r²SCAN+U gives CrEuGeO5 (Pbam) a volume per atom of 11 Å³/atom. Experiment gives it a volume of 11.27 Å³/atom (diffraction). DFT (r2SCAN) gives Al3Sc2Si2 (C2/m) a volume per atom of 17 Å³/atom. DFT (r2SCAN) gives Mo2InAgO8 (C2) a volume per atom of 13 Å³/atom. DFT (r2SCAN) gives Ir2DySi2 (I4/mmm) a volume per atom of 16 Å³/atom. DFT (r2SCAN) gives GaSrBaSi (Amm2) a volume per atom of 32 Å³/atom. DFT (r2SCAN) predicts that Sc4P3Se (Cmmm) has a volume per atom of 19 Å³/atom. r²SCAN+U predicts that NiLi4SeO6 (C2) has a volume per atom of 9 Å³/atom. DFT (r2SCAN) gives PtY4S2 (Cmcm) a volume per atom of 24 Å³/atom.